First-principles data

tetragonal CoNi₂Zn₃ (space group No. 123) / r2SCAN / DOS within ~0.2 eV of EF 0.432 states/eV per atom
B11 TiAu (space group P4/nmm), +2.4% uniaxial strain along [001] / rMS-RPBEl / V/N 16.9 A^3/atom [expt.: unstrained TiAu (Pm-3m): volume = 17.23 Å³/atom (diffraction)]
orthorhombic Hf₂V₂CN₂ (space group No. 44) / PBEsol / Debye characteristic temperature from elastic data 524.0 K
MnAu2 (space group I4/mmm), on the lattice of TiAu2 / TM / theoretical band-gap energy 0.00 eV
monoclinic Sn₃Si₅GeC₃ (space group No. 8), +1.5% biaxial strain in the (001) plane / vdW-DF2 / V/N 20.4 A^3/atom
HfZrPtS6 (space group P3m1) / mBEEF / theoretical band-gap energy 0.95 eV
tetragonal BaFeRhP₂ (space group No. 119), +1% uniaxial strain along [001], other dimensions held / PBEsol / DOS within ~0.2 eV of EF 0.444 states/eV per atom / energy difference ΔE with respect to the unstrained lattice 0.727 meV/atom / σ (uniaxial, tension positive) 1.245 GPa
triclinic RbAlBr₆ (space group No. 1) / PBEsol (remark: doubtful) / hole effective mass mh* harmonically averaged over directions 3.591 m0
TlLaSTe (space group R3m), on the lattice of KLaSTe / DD-PBE0 / theoretical band-gap energy 2.14 eV
cubic Pd₃In (space group No. 221), +1% uniaxial strain along [001] / TPSS / DOS within ~0.2 eV of EF 0.816 states/eV per atom / avg. Fermi velocity vF 3.518 10⁵ m/s / energy difference ΔE with respect to the unstrained lattice 0.222 meV/atom / σ (uniaxial, tension positive) 0.606 GPa
tetragonal Mg₄CuGa (space group No. 97), +3% biaxial strain in the (100) plane / optB86b-vdW / DOS within ~0.2 eV of EF 0.359 states/eV per atom / energy difference ΔE with respect to the unstrained lattice 5.200 meV/atom / average of the two in-plane principal stresses (tension taken as positive) 1.570 GPa
orthorhombic V₃Ir₅ (space group No. 38) / MS-PBEl / V/N 13.6 A^3/atom
orthorhombic ordered CaS₀.₂Se₀.₈ (space group No. 71) / r2SCAN / hole effective mass mh* harmonically averaged over directions 0.451 m0
NbSnS2Se2 (space group P-3m1), -1.2% biaxial strain in the (0001) plane / r2SCAN+D3(BJ) / min. optical phonon freq. at Γ (imag. as negative) 28.54 cm^-1
rhombohedral Ga₂O₃ (space group No. 160) / r2SCAN / min. optical phonon freq. at Γ (imag. as negative) 130.1 cm^-1 / mean phonon thermal conductivity κph at a temperature of 300 K 7.697 W m⁻¹ K⁻¹ / phonon thermal conductivity perpendicular to the c-axis at 300 K 7.723 W m⁻¹ K⁻¹ / lattice thermal conductivity in the c direction at 300 K 7.644 W m⁻¹ K⁻¹ / average κL at 300 K (isotopically pure) 7.733 W m⁻¹ K⁻¹ [expt.: Ga2O3 (β, C2/m): thermal conductivity = 21 W/(m K)]
InAl3Sb4 (space group I-42m), +2% biaxial strain in the (100) plane / PBEsol (remark: without LO-TO splitting) / ω_max(Γ) 317 cm^-1
SiS2 (space group P3221), at 1.5 GPa / r2SCAN+D3(BJ)-ATM / V/N 20.5 A^3/atom [expt.: SiS2 (I-42d) at ambient pressure: volume = 21.34 Å³/atom (diffraction)]
ScGe2 (space group Cmcm) / HISS / min. optical phonon freq. at Γ (imag. as negative) 89.42 cm^-1
rhombohedral Rb₄BeAs₂ (space group No. 166) / DD-PBE0+SOC / theoretical band-gap energy 1.93 eV
monoclinic SrNi₃ZnAl (space group No. 10) / HSE06 / DOS within ~0.2 eV of EF 0.412 states/eV per atom
cubic Pt₇Mg (space group No. 225) / PBEsol / V/N 15.0 A^3/atom
Y2PdAg (space group P4/mmm), +1% biaxial strain in the (110) plane / r2SCAN / lattice parameter a 3.547 Å / cell parameter along the c axis 7.263 Å / calculated density 7.126 g/cm^3 / average nearest-neighbor distance ⟨dNN⟩ 3.048 Å / shortest Ag nearest-neighbour distance 3.136 Å / maximum first-shell Ag–neighbour separation r_max 3.632 Å
monoclinic Ba₂BiTaO₆ / BEEF-vdW / theoretical Eg^dir 2.720 eV [expt.: Ba2BiTaO6 (R-3): band gap = 3.2 eV (film, 40 nm, optical absorption)]
rock-salt SrO (space group Fm-3m), +1.2% shear strain between [001] and [110] / WC (remark: without LO-TO splitting) / ω_max(Γ) 221 cm^-1 [expt.: unstrained SrO (Fm-3m): highest zone-centre phonon = 224 cm⁻¹]